Compound	Space group	System	Functional	Remark	Result	experiment
Ir2Ca2Ge2C	C2/m	-	r2SCAN meta-GGA	-	field gradient Vzz (Ir) -6.64 ×10²¹ V/m²; field gradient's asymmetry (Ir) 0.80	-
double perovskite TaScSr2O6	P2_1/c	Mg_Sc center, in the growth limit that most favours this defect	r2SCAN with HSE06 band edges	further charges may be stable	formation energy with Fermi level in mid gap -0.50 eV	-
InCd2AgS4	I-42m	-	GW (G0W0@r2SCAN)	-	calculated least direct gap 2.04 eV; calculated band gap with spin-orbit coupling 2.03 eV; calculated least direct gap with spin-orbit coupling 2.03 eV	-
MoO3 (molybdenum(VI) oxide)	Pna2_1	Cu_i center	r2SCAN with HSE06 band edges	further charges may be stable	zero phonon line (hole capture at charge +2) 1.55 eV	-
vacancy-ordered double perovskite RhCs2Cl6	-	-	r2SCAN+rVV10 shifted to the HSE06 gap	-	direct absorption at 589 nm 0.43 per μm; efficiency of an ideal solar cell 0.5 μm thick by direct absorption 23.5 %	-
CrMg2SrH8	P-3m1	-	r2SCAN with spin–orbit coupling	-	orbital moments (spins along c, Cr) 0.013 μB; orbital moments (spins along a, Cr) -0.003 μB	-
InSb (indium(III) antimonide)	-	-	revTPSS	-	volume 35.0 Å³ per atom	volume 33.98 Å³/atom (diffraction)
GaZn2PN4	I-4	Ga_i center	r2SCAN with HSE06 band edges	-	transition level above valence band (+3/+2) 2.30 eV; transition level below conduction band (+3/+2) 1.58 eV; transition level above valence band (+2/+1) 2.48 eV; transition level below conduction band (+2/+1) 1.40 eV; transition level above valence band (+1/-1) 3.27 eV; transition level below conduction band (+1/-1) 0.61 eV	-
TiFeGe2	P4/nmm	-	r2SCAN with spin–orbit coupling	-	magnetic anisotropy constant -0.24 MJ/m³; magnetic anisotropy energy -0.091 meV per magnetic atom	-
MnCr4	I4/m	-	r2SCAN with spin–orbit coupling	-	orbital moments (spins along c, Cr) -0.012 μB; orbital moments (spins along c, Mn) 0.007 μB; orbital moments (spins along a, Cr) -0.012 μB; orbital moments (spins along a, Mn) 0.007 μB	-
stannite SnHgCu2S4	-	Gd_Hg center, in the growth limit that most favours this defect	r2SCAN with HSE06 band edges	further charges may be stable	formation energy with Fermi level in mid gap 1.07 eV	-
FeTa4Ge	P4/mcc	-	r2SCAN with spin–orbit coupling	-	magnetic anisotropy constant -4.47 MJ/m³; magnetic anisotropy energy -2.7 meV per magnetic atom	-
coesite (silicon dioxide)	-	Fe_Si center, 8f site at (0.22, 0.41, 0.46), most favorable growth conditions for the defect	r2SCAN with HSE06 band edges	-	formation energy with Fermi level in mid gap 1.12 eV	-
Mn2Mo	Fd-3m	-	r2SCAN with spin–orbit coupling	-	orbital moments (spins along a, Mn) 0.008 μB; orbital moments (spins along b, Mn) 0.011 μB	-
IrLaSbO6	P312	-	r2SCAN meta-GGA	-	sizes of spin moments (with spin-orbit coupling, Ir) 0.26 μB; net spin moment (with spin-orbit coupling) 0.55 μB per formula unit	-
C20H22Br2I2N8O4S2	P-1	-	r2SCAN+rVV10 shifted to the HSE06 gap	-	onset of direct absorption at 10 per μm 3.54 eV	-
Zn6MnMg	Pmm2	-	r2SCAN with spin–orbit coupling	-	orbital moments (spins along a, Mn) 0.012 μB; orbital moments (spins along [0 −0.09 1], Mn) 0.010 μB	-
Nb2ZrZnO8	P2	Al_Zn center, in the growth limit that most favours this defect	r2SCAN with HSE06 band edges	further charges may be stable	formation energy with Fermi level in mid gap -0.87 eV	-
IrNi2La	R-3m	-	r2SCAN meta-GGA	-	quadrupole coupling size (Ni) 2.06 MHz; highest NQR line (Ni) 1.03 MHz; field gradient Vzz (Ir) 17.1 ×10²¹ V/m²; field gradient's asymmetry (Ir) 0.00; quadrupole coupling size (Ir) 338 MHz; highest NQR line (Ir) 169 MHz	-
MnCo2O6	C2/m	-	r2SCAN+U+rVV10	-	electron mass within layers 3.3 m_e; electron density of states mass 2.4 m_e; effective density of conduction states at 300 K 9.4e+19 per cm³; distance to the next conduction band of its spin 0.25 eV; distance to the conduction bottom of the other spin 0.13 eV; hole mass 2.3 m_e	-
Mn4MoHf	F-43m	-	r2SCAN with spin–orbit coupling	-	magnetic anisotropy constant 0.93 MJ/m³; magnetic anisotropy energy 0.13 meV per magnetic atom	-
Zr3Mn2In3	P-62m	-	r2SCAN with spin–orbit coupling	-	orbital moments (spins along c, Zr) -0.023 μB; orbital moments (spins along c, Mn) 0.004 μB; orbital moments (spins along a, Zr) -0.022 μB; orbital moments (spins along a, Mn) 0.003 μB	-
CrMn2Rh	P4/mmm	-	r2SCAN with spin–orbit coupling	-	orbital moments (spins along c, Cr) -0.006 μB; orbital moments (spins along c, Mn) 0.013 μB; orbital moments (spins along c, Rh) 0.035 μB; orbital moments (spins along a, Cr) -0.012 μB; orbital moments (spins along a, Mn) 0.013 μB; orbital moments (spins along a, Rh) 0.033 μB	-
AuAgO2	C2/m	-	r2SCAN+rVV10	-	field gradient Vzz (Ag) 14.0 ×10²¹ V/m²; field gradient Vzz (Au) -9.49 ×10²¹ V/m²; field gradient's asymmetry (Au) 0.25; quadrupole coupling size (Au) 126 MHz; highest NQR line (Au) 63.4 MHz	-